RuRhInSn (F-43m) by r2SCAN (remark: without LO-TO splitting) => maximum zone-center phonon frequency (no LO-TO splitting) 176 1/cm
Ta2V3C2N3 (P-6m2) by PBEsol+SOC => mean density of states in a window of roughly ±0.2 eV centred on EF 0.521 states/eV per atom
BaRhAg2 (R3m) by HSE12s+SOC => mean density of states in a window of roughly ±0.2 eV centred on EF 0.391 states/eV per atom, average electron speed at the Fermi level 6.905 10⁵ m/s
BaFeTeO6 (P312) by r2SCAN (remark: doubtful) => a 5.169 Å, mean nearest-neighbour distance 2.017 Å
ScAlCO (P63mc) by PBEsol => ΔEf -1.78 eV per atom
TaMo3Se7Te (P3m1), at 4.5 GPa by r2SCAN+rVV10 => mean density of states in a window of roughly ±0.4 eV centred on EF 0.215 states/eV per atom
MgRu2Al3 (P4/mmm) by PBEsol (remark: without LO-TO splitting) => maximum zone-center phonon frequency (no LO-TO splitting) 419 1/cm
SiRu2O6 (P-31m) by r2SCAN => lowest zone-centre optic mode frequency (negative when imaginary) 125.9 1/cm
ZrW2SSe5 (Cm) by HSE06 => calculated band gap 0.00 eV
Sc2ZnIn (P4/mmm), [100]–[001] shear strain: +4.5% by WC => mean density of states in a window of roughly ±0.2 eV centred on EF 0.780 states/eV per atom, average electron speed at the Fermi level 2.781 10⁵ m/s
SrMn2Sb2 (P-3m1), (0001)-plane biaxial strain: +1% by r2SCAN+SOC (remark: not the ground state) => mean density of states in a window of roughly ±0.2 eV centred on EF 0.520 states/eV per atom, highest spin magnetic moment among all atomic sites 4.085 Bohr magnetons, maximum absolute m_orb over all atomic sites 0.020 Bohr magnetons
BeZn4S4Te (R3m) by PBEsol => ΔEf -0.70 eV per atom
Ba2Ag5SbSe5S (Cm) by PBEsol => hole effective mass mh* harmonically averaged over directions 0.785 m0
Ca4H6BrCl (C2/m), (010)-plane biaxial strain: -0.75% by PBEsol => static dielectric constant 13.6
LiMg2AlO4 (I-42m) by AM05 => calculated min. direct gap 4.367 eV
Cs3TeO4H (P-43m) by AM05 => elastic constant C44 9.53 GPa, ν_VRH 0.276, aggregate compressional wave velocity VP 2.649 km/s, polycrystalline shear wave velocity 1.475 km/s, θD^el 161.8 K
HfNb2Mn (Immm) by HSE06 => ΔEf 0.31 eV per atom
CdZn2SSe2 (Imm2) by r2SCAN => calculated band gap 1.70 eV
MgCd2ZnSe4 (R3m) by r2SCAN+D3(BJ) => V/N 26.2 A^3/atom
Fe2Rh6AlGa3 (I4mm) by PBEsol+DMFT => long-time d-shell moment in the paramagnet (maximum over sites) 2.985 Bohr magnetons, largest instantaneous d-shell moment m_inst 3.109 Bohr magnetons
hexagonal MgB2 by CHGNet 0.3.0 (machine-learned potential) => V/N 9.6 A^3/atom [measured: volume 9.68 Å³/atom (diffraction)]
Co7Cu (Fm-3m) by PBEsol+SOC (remark: doubtful) => mean density of states in a window of roughly ±0.2 eV centred on EF 1.237 states/eV per atom
AlNbO4 (P2/c), +2% biaxial strain in the (100) plane by PET-MAD-S 1.6+D3(BJ) (machine-learned potential) => V/N 10.2 A^3/atom
AuSn (I4/mmm) by HSEsol => mean density of states in a window of roughly ±0.2 eV centred on EF 0.408 states/eV per atom
AuS2Cl (C2221), on the lattice of AuS2Br by rVV10 (remark: without LO-TO splitting) => maximum zone-center phonon frequency (no LO-TO splitting) 599 1/cm
K2RuClBr5 (I4mm) by PBEsol+DMFT => long-time d-shell moment in the paramagnet (maximum over sites) 1.723 Bohr magnetons, largest instantaneous d-shell moment m_inst 2.124 Bohr magnetons
Cs3RbAu2P2 (Pm), (001)-plane biaxial strain: -1.5% by PBEsol (remark: doubtful) => ε∞ (isotropic average) 7.472, directionally averaged long-wavelength refractive index 2.733
Hg3Mg2Se5 (R3m) by r2SCAN (remark: without LO-TO splitting) => maximum zone-center phonon frequency (no LO-TO splitting) 303 1/cm
Zn2SeTe (R3m), +3% biaxial strain in the (0001) plane by PBEsol (remark: without LO-TO splitting) => maximum zone-center phonon frequency (no LO-TO splitting) 209 1/cm
Rb2AuCl (Cmcm), +2.4% uniaxial strain along [010] by r2SCAN (remark: without LO-TO splitting) => maximum zone-center phonon frequency (no LO-TO splitting) 137 1/cm
CoV2S6 (C2/m), constrained to the MnV2S6 lattice by rVV10 => net spin moment 0.08 μ_B/atom
NbW2 (Cmme) by HSE03+SOC => calculated band gap 0.00 eV